DFT results

BEEF-vdW run on Mn8Cr (I4/mmm) finished: density of states N(E) averaged over approximately EF ± 0.2 eV = 1.731 states/eV per atom, spin polarisation of the electronic states near the Fermi level = 37.85 %, max. atomic spin moment ms = 1.153 μB
mTASK run on MnP-type PdSi (Pnma), +0.75% uniaxial strain along [010] finished: density of states N(E) averaged over approximately EF ± 0.2 eV = 0.205 states/eV per atom
DFT-r2SCAN run on Ag₂Te₂Se (C2/m), -4.5% isotropic strain within the (001) plane finished: density of states N(E) averaged over approximately EF ± 0.2 eV = 0.460 states/eV per atom, mean biaxial stress (tension positive) = -2.589 GPa
DFT-PBEsol run on NiRh₂Ti₃ (P3̄m1) finished: density of states N(E) averaged over approximately EF ± 0.2 eV = 1.208 states/eV per atom
SCAN run on Ti₄RuPd (P4/mmm) finished: density of states N(E) averaged over approximately EF ± 0.2 eV = 0.657 states/eV per atom
DFT-HSE06 run on HfZrB4 (P6/mmm), -3% biaxial strain in the (10-10) plane finished: density of states N(E) averaged over approximately EF ± 0.2 eV = 0.088 states/eV per atom, ΔE vs. the undeformed cell = 38.98 meV atom⁻¹, mean biaxial stress (tension positive) = -21.81 GPa
DFT-PBEsol run on Pu₂Ir (P6̄2m) finished: density of states N(E) averaged over approximately EF ± 0.2 eV = 3.572 states/eV per atom, spin polarisation of the electronic states near the Fermi level = 84.89 %, max. atomic spin moment ms = 5.075 μB
DFT-PBEsol run on Ag₉Cu (C2/m), +1% uniaxial strain parallel to [001] finished: density of states N(E) averaged over approximately EF ± 0.2 eV = 0.245 states/eV per atom, ΔE vs. the undeformed cell = 0.399 meV atom⁻¹, uniaxial stress (tension positive) = 0.843 GPa
rVV10 run on Y₃CoAl₃Si₂ (P6̄2m), +3% [0001]/[11̄00] shear strain finished: density of states N(E) averaged over approximately EF ± 0.2 eV = 0.296 states/eV per atom, ΔE vs. the undeformed cell = 5.182 meV atom⁻¹, shear stress component = 2.914 GPa
DFT-HSE06 run on Ti₃TaTl₂C₂ (P3m1), at 1.5 GPa finished: density of states N(E) averaged over approximately EF ± 0.2 eV = 0.256 states/eV per atom
HSE12s run on AuAg₂Sn₄ (C2/m) finished: density of states N(E) averaged over approximately EF ± 0.2 eV = 0.335 states/eV per atom
DFT-PBEsol run on HfTi₅C₄ (P3m1), at 4 GPa finished: density of states N(E) averaged over approximately EF ± 0.2 eV = 0.308 states/eV per atom
DFT-r2SCAN run on Mo₃Ru₄Ti (I4/mmm) finished: density of states N(E) averaged over approximately EF ± 0.2 eV = 0.746 states/eV per atom, polycrystalline shear modulus in the Voigt-Reuss-Hill approximation = 83.94 GPa, Young's modulus E in the Hill approximation = 227.9 GPa, c11 = 341.3 GPa, c12 = 204.6 GPa, c13 = 238.7 GPa
N12 run on Ni5TiS2 (I4/mmm) finished: density of states N(E) averaged over approximately EF ± 0.2 eV = 0.640 states/eV per atom
DFT-HSE06 run on Sc2O (P-3m1) finished: density of states N(E) averaged over approximately EF ± 0.2 eV = 0.621 states/eV per atom, average vF = 3.962 10⁵ m/s
SCAN+rVV10 run on RhPdBi (P4/nmm) finished: density of states N(E) averaged over approximately EF ± 0.2 eV = 0.324 states/eV per atom
DFT-HSE06 run on AuZn5 (Amm2) finished: density of states N(E) averaged over approximately EF ± 0.2 eV = 0.161 states/eV per atom
DFT-PBEsol run on RuNiGeSi (P21) (remark: doubtful: the average over energy may be far from the value at the Fermi level itself, and can even change the other way) finished: density of states N(E) averaged over approximately EF ± 0.2 eV = 0.217 states/eV per atom
WC run on PtZn7Ag (Fmm2) finished: density of states N(E) averaged over approximately EF ± 0.2 eV = 0.239 states/eV per atom
vdW-DF2 run on LiMoPO (Pmma), -1.2% isotropic strain within the (100) plane finished: density of states N(E) averaged over approximately EF ± 0.2 eV = 0.650 states/eV per atom
DFT (LDA) run on cubic Laves phase lanthanum dialuminide finished: density of states N(E) averaged over approximately EF ± 0.2 eV = 0.638 states/eV per atom, polycrystalline shear modulus in the Voigt-Reuss-Hill approximation = 46.68 GPa, Young's modulus E in the Hill approximation = 115.9 GPa, c11 = 148.8 GPa, c12 = 37.80 GPa, c44 = 41.58 GPa; vs lab value: C11 144 GPa
DFT-PBEsol run on nickel (Ni) (Pm3̄n) finished: density of states N(E) averaged over approximately EF ± 0.2 eV = 2.052 states/eV per atom, spin polarisation of the electronic states near the Fermi level = -78.76 %, max. atomic spin moment ms = 0.580 μB; vs lab value: Ni (Fm-3m): ordered moment 0.6 μB (for Ni, reduced to saturation at 0 K)
DFT-r2SCAN run on W₄Mn₃ (R3̄m) (remark: doubtful) finished: density of states N(E) averaged over approximately EF ± 0.2 eV = 0.677 states/eV per atom, spin polarisation of the electronic states near the Fermi level = -12.30 %, max. atomic spin moment ms = 3.311 μB
DFT-PBEsol run on europium polonide (EuPo) (Fm3̄m) finished: density of states N(E) averaged over approximately EF ± 0.2 eV = 1.867 states/eV per atom, average vF = 0.615 10⁵ m/s, spin polarisation of the electronic states near the Fermi level = 96.59 %, max. atomic spin moment ms = 6.626 μB
DFT-PBEsol run on Sr₄Sn₃Si (Pmm2) finished: density of states N(E) averaged over approximately EF ± 0.2 eV = 0.448 states/eV per atom
DFT-PBEsol run on PrFeSiGe (Amm2), -3% uniaxial strain along [001] finished: density of states N(E) averaged over approximately EF ± 0.2 eV = 1.737 states/eV per atom, spin polarisation of the electronic states near the Fermi level = 70.23 %, max. atomic spin moment ms = 1.956 μB, ΔE vs. the undeformed cell = 7.702 meV atom⁻¹, uniaxial stress (tension positive) = -4.978 GPa
DFT-PBEsol run on MnP-type MoAs (Pnma), +1% biaxial strain in the (001) plane finished: density of states N(E) averaged over approximately EF ± 0.2 eV = 0.586 states/eV per atom, ΔE vs. the undeformed cell = 2.655 meV atom⁻¹, mean biaxial stress (tension positive) = 2.496 GPa
DFT-PBEsol run on CaMg2Ag4 (I4/mmm) (remark: doubtful) finished: density of states N(E) averaged over approximately EF ± 0.2 eV = 0.344 states/eV per atom
DFT-r2SCAN run on MgMnPd₆ (I4mm) finished: density of states N(E) averaged over approximately EF ± 0.2 eV = 0.785 states/eV per atom, spin polarisation of the electronic states near the Fermi level = -21.52 %, max. atomic spin moment ms = 4.179 μB
DFT-r2SCAN run on Hf₄IrZn₃ (Pmmm) finished: density of states N(E) averaged over approximately EF ± 0.2 eV = 0.472 states/eV per atom, polycrystalline shear modulus in the Voigt-Reuss-Hill approximation = 47.93 GPa, Young's modulus E in the Hill approximation = 129.2 GPa, Hill-averaged Poisson ratio = 0.348, speed of sound (longitudinal, polycrystalline) = 3.977 km s⁻¹, shear sound speed (polycrystalline) = 1.919 km s⁻¹
DFT-r2SCAN run on LaPd₆Sb (P4/mmm) finished: density of states N(E) averaged over approximately EF ± 0.2 eV = 0.317 states/eV per atom, polycrystalline shear modulus in the Voigt-Reuss-Hill approximation = 43.35 GPa, Young's modulus E in the Hill approximation = 117.5 GPa, c11 = 183.7 GPa, c12 = 101.3 GPa, c13 = 117.9 GPa
HISS run on TaNbWMo (F-43m), +1.5% uniaxial strain along [001] finished: density of states N(E) averaged over approximately EF ± 0.2 eV = 0.636 states/eV per atom, average vF = 7.424 10⁵ m/s, ΔE vs. the undeformed cell = 1.389 meV atom⁻¹, uniaxial stress (tension positive) = 2.693 GPa